{"formula": "Zn₅Mn₃O₈", "sg": "Pm, #6", "xc": "r2SCAN+U", "calculated E_g [eV]": 0.87}
{"formula": "Ni₃Mo₈N₁₂", "sg": "P312, #149", "case": "j: 0.2, double counting: fixed, bands: r2scan, kelvin: 600", "xc": "r2SCAN+DMFT at 600 K with J = 0.2 eV and a fixed double counting, paramagnetic", "DMFT spectral gap in the paramagnetic state [eV]": 0.0, "DMFT long-time local moment along one axis in the paramagnetic state, maximum over sites [μ_B]": 0.77, "max. local √⟨m_z²⟩ (DMFT) [μ_B]": 1.72}
{"formula": "thorite (thorium silicate)", "lab value": "volume = 13.43 Å³/atom (diffraction)", "xc": "DFT-r2SCAN", "V/N [Å³/atom]": 13.5}
{"formula": "vanadium dioxide", "sg": "Pca2₁, #29", "lab value": "VO2 (P21/c): density = 4.65 g/cm³", "xc": "r2SCAN+U", "theoretical density [g/cm3]": 4.69, "energy relative to competing phases [meV per atom]": -15}
{"formula": "GeSe3S", "sg": "Ama2", "xc": "DFT-r2SCAN", "V/N [Å³/atom]": 30.0}
{"formula": "CdSn₃As₂", "sg": "P3m1, #156", "xc": "r2SCAN+rVV10", "shear modulus G [GPa]": 18, "Young modulus [GPa]": 48}
{"formula": "KNiCoTe₂", "sg": "I4̄m2, #119", "xc": "r2SCAN+rVV10", "magnetic moment per atom [μ_B/atom]": 0.00}
{"formula": "SrMg₂O₃", "sg": "C2/m, #12", "xc": "DFT-r2SCAN", "magnetic moment per atom [μ_B/atom]": 0.00}
{"formula": "CuHg(SeO₃)₂", "sg": "P2₁/c, #14", "xc": "DFT-r2SCAN", "spin polarisation of the current along its most favourable direction [%]": 0.00, "maximum altermagnetic splitting ΔE_max [eV]": 0.00, "average altermagnetic spin splitting [eV]": 0.000, "energy of the lowest non-altermagnetic order relative to the lowest altermagnetic order [meV per magnetic atom]": -5.2}
{"formula": "La₂AgO₄", "sg": "P2₁/c, #14", "xc": "DFT-r2SCAN", "remark": "the magnetic order is undecided", "site magnetic moment (max.) [μ_B]": 0.39, "volume magnetization μ_0M [T]": 0.11, "energy gain of the FM state over the most stable alternative spin configuration [meV per magnetic atom]": -1}
{"formula": "YMoSbO₇", "sg": "P2₁/c, #14", "xc": "r2SCAN+rVV10", "theoretical density [g/cm3]": 5.62, "energy relative to competing phases [meV per atom]": 29, "cohesive energy of the solid [eV/atom]": 5.74}
{"formula": "Heusler Co2TiSn", "sg": "Fm-3m", "case": "j: 0.44, double counting: fixed, bands: r2scan, kelvin: 600", "xc": "r2SCAN+DMFT at 600 K with J = 0.44 eV and a fixed double counting, paramagnetic", "DMFT spectral gap in the paramagnetic state [eV]": 0.0, "DMFT long-time local moment along one axis in the paramagnetic state, maximum over sites [μ_B]": 0.30, "max. local √⟨m_z²⟩ (DMFT) [μ_B]": 1.52}
{"formula": "Co₂ZrO₄", "sg": "I4₁/a, #88", "xc": "DFT-r2SCAN", "K_0 [GPa]": 200}
{"formula": "Nb₅Ga₃", "sg": "I4/mcm, #140", "xc": "DFT-PBEsol", "K_0 [GPa]": 180}
{"formula": "Sr₃Y₂P₄", "sg": "I4/mmm, #139", "xc": "DFT-r2SCAN", "V/N [Å³/atom]": 27.1}
{"formula": "K₄CdSbAs", "sg": "R3m, #160", "xc": "DFT-HSE06", "calculated E_g [eV]": 1.25}
{"formula": "Fe3O4", "sg": "C2/m", "case": "transition: either", "xc": "HSE06 fit to orders", "HSE06 Weiss constant from a fit to ordered spin states [K]": -808}
{"formula": "PrH3", "sg": "Pnnm", "case": "(011) surface", "xc": "DFT-PBEsol", "remark": "4f levels left out", "ionization potential (IP) [eV]": 4.30}
{"formula": "Au₃AlO₄", "sg": "P1̄, #2", "xc": "DFT-HSE06", "calculated E_g [eV]": 0.44}
{"formula": "NaCaBiO4", "sg": "Imma", "case": "(211) surface", "xc": "DFT-r2SCAN", "remark": "may be polar", "specific surface energy [J m⁻²]": 0.97}
{"formula": "Sc₂MoN", "sg": "P4/nmm, #129", "xc": "DFT-r2SCAN", "E_f [eV/atom]": -1.08}
{"formula": "calcium metaborate", "sg": "Pbcn, #60", "lab value": "volume = 10.98 Å³/atom (diffraction)", "xc": "DFT-r2SCAN", "V/N [Å³/atom]": 11.0}
{"formula": "NbMnSi", "sg": "P6̄2m, #189", "case": "double counting: fixed, bands: r2scan, kelvin: 600", "xc": "r2SCAN+DMFT at 600 K with a fixed double counting, paramagnetic", "DMFT spectral gap in the paramagnetic state [eV]": 0.0, "DMFT long-time local moment along one axis in the paramagnetic state, maximum over sites [μ_B]": 1.03, "max. local √⟨m_z²⟩ (DMFT) [μ_B]": 2.18}
{"formula": "Ge5OSe4", "sg": "Pnma", "xc": "r2SCAN+rVV10", "E_f [eV/atom]": -0.35}
{"formula": "CuFeO(AsO₄)", "sg": "Pnma, #62", "xc": "r2SCAN+U", "site magnetic moment (max.) [μ_B]": 3.84, "volume magnetization μ_0M [T]": 0.49, "energy gain of the FM state over the most stable alternative spin configuration [meV per magnetic atom]": -55}
{"formula": "lanthanum fluoride", "sg": "P6₃/mmc, #194", "lab value": "volume = 13.70 Å³/atom (diffraction)", "xc": "DFT-r2SCAN", "V/N [Å³/atom]": 13.8}
{"formula": "NbFeC", "sg": "P4/nmm, #129", "xc": "DFT-r2SCAN", "K_0 [GPa]": 229}
{"formula": "GaGe2Sb", "sg": "I-42d", "xc": "G0W0 from HSE06 with spin-orbit coupling", "signed inversion gap at the G0W0 level (negative when bands are inverted) [eV]": 0.32, "class margin from G₀W₀ quasiparticle energies [eV]": 0.32, "lasting inversion energy from one-shot GW [eV]": 0.32}
{"formula": "Mo₃N₄", "sg": "Pmma, #51", "xc": "DFT-r2SCAN", "site magnetic moment (max.) [μ_B]": 0.60, "volume magnetization μ_0M [T]": 0.00, "magnitude of the spin polarization at the Fermi level [%]": 0.00, "energy gain of the FM state over the most stable alternative spin configuration [meV per magnetic atom]": -30.4}
{"formula": "Cr5B", "sg": "Cmcm", "xc": "DFT-r2SCAN", "V/N [Å³/atom]": 11.3}
{"formula": "BaCaGe", "sg": "P6₃/mmc, #194", "xc": "DFT-r2SCAN", "theoretical density [g/cm3]": 4.13, "cohesive energy of the solid [eV/atom]": 3.27, "D(E_F) [per eV per atom]": 0.039}
{"formula": "MnCr₂VTe₆", "sg": "R3̄, #148", "xc": "r2SCAN with spin-orbit coupling, self-consistent", "magnetic anisotropy energy density K calculated self-consistently with r²SCAN [MJ/m³]": 3.57, "magnetocrystalline anisotropy energy (MAE) per magnetic atom from self-consistent r²SCAN calculations [meV]": 1.426}